| Formula | Space group | System | Functional | Remark | Result | measured |
|---|---|---|---|---|---|---|
| delafossite YCuO2 | R-3m, no. 166 | substitutional cadmium impurity at the copper site, sublattice concentration 1/7 | M05 | - | theoretical widest DOS gap near the Fermi level EF 2.010 eV; theoretical occupied-unoccupied gap 1.410 eV; M_tot per cell 1 Bohr magnetons; maximum atom-resolved spin moment 0.223 Bohr magnetons | undoped YCuO2 (phase not stated): optical gap = 3.5 eV |
| γ-WO3 | - | substitutional cadmium impurity at the tungsten site (site 2 of 2), sublattice concentration 1/8 | HSE | - | theoretical widest DOS gap near the Fermi level EF 1.431 eV; theoretical occupied-unoccupied gap 1.431 eV; M_tot per cell 4 Bohr magnetons; maximum atom-resolved spin moment 1.125 Bohr magnetons | WO3 (P21/c): band gap = 2.8 eV (n-type) |
| SrLuCuSe3 | Cmcm, no. 63 | substitutional phosphorus impurity at the selenium site (5-fold site), sublattice concentration 1/18 | HSE | doubtful: the run may have ended in a false, metastable or unconverged electronic or spin state | theoretical widest DOS gap near the Fermi level EF 1.780 eV; theoretical occupied-unoccupied gap 0.000 eV | - |
| InNbO4 | P2/c, no. 13 | - | HISS | - | theoretical widest DOS gap near the Fermi level EF 5.644 eV; theoretical occupied-unoccupied gap 5.644 eV | - |
| elpasolite-type K2LiFeF6 | Fm-3m, no. 225 | neutral fluorine self-interstitial, 30-atom host supercell | r2SCAN+rVV10 | - | theoretical widest DOS gap near the Fermi level EF 1.038 eV; theoretical occupied-unoccupied gap 0.161 eV | - |
| InHS | P-1, no. 2 | neutral missing hydrogen atom, 24-atom host supercell | HSE06+D3(BJ) | - | theoretical widest DOS gap near the Fermi level EF 2.131 eV; theoretical occupied-unoccupied gap 2.131 eV; M_tot per cell 1 Bohr magnetons; maximum atom-resolved spin moment 0.911 Bohr magnetons | - |
| rutile GeO2 | - | substitutional beryllium impurity at the germanium site, sublattice concentration 1/8 | HSE | - | theoretical widest DOS gap near the Fermi level EF 2.922 eV; M_tot per cell 2 Bohr magnetons; maximum atom-resolved spin moment 0.261 Bohr magnetons | undoped GeO2 (rutile, P42/mnm): band gap = 4.68 eV (10 K, optical absorption) |
| ScAlTa2O8 | P2/m, no. 10 | neutral missing oxygen atom (next to 1 Al and 2 Ta), 24-atom host supercell | HSE | - | theoretical widest DOS gap near the Fermi level EF 2.605 eV; theoretical occupied-unoccupied gap 0.678 eV | - |
| zinc-blende ZnSe | F-43m, no. 216 | substitutional lead impurity at the zinc site, 12.5% Pb-doped | DSH | - | theoretical widest DOS gap near the Fermi level EF 0.742 eV; theoretical occupied-unoccupied gap 0.742 eV | ZnSe (F-43m): band gap = 2.7 eV (p-type) |
| Y2VO5 | C2/c | P substituting for V, 1 in 4 | HSE | doubtful | theoretical widest DOS gap near the Fermi level EF 1.456 eV | - |
| wurtzite-stannite Cu2HgGeS4 | Pmn21 | Se substituting for S (site 2 of 3), 1 in 16 | EV93 | - | theoretical widest DOS gap near the Fermi level EF 0.415 eV; theoretical occupied-unoccupied gap 0.415 eV | undoped Cu2HgGeS4 (high-temperature orthorhombic, Pmn21): band gap = 1.6 eV |
| Sc2GaAlN4 | I-4 | Ge substituting for Al, 1 in 4 | EV93 | - | theoretical widest DOS gap near the Fermi level EF 3.090 eV; theoretical occupied-unoccupied gap 0.000 eV | - |